First-principles data

A free-standing 2D crystal of SnBiSbTe4 (R3m, no. 160) (layer number N = 1) was studied in DFT (LDA) (remark: doubtful), where its electron affinity (EA) equals 4.51 eV. Mg10CdPb (P-62m, no. 189) was studied in DFT-PBEsol, where its minimum optical phonon frequency ω_min at the Γ point (imaginary modes negative) equals 50.85 cm-1. Within PBE0@PBE, B1 SrS(110) (6.4 Å slab) is found to have a calculated band gap Eg of 3.02 eV. As measured, bulk SrS (Fm-3m) has a band gap of 4.1 eV. Within RPBE, Mg2Cd2Se3Te(11-20) (P3m1, no. 156) (6.6 Å slab) is found to have an electron affinity (EA) of 3.43 eV.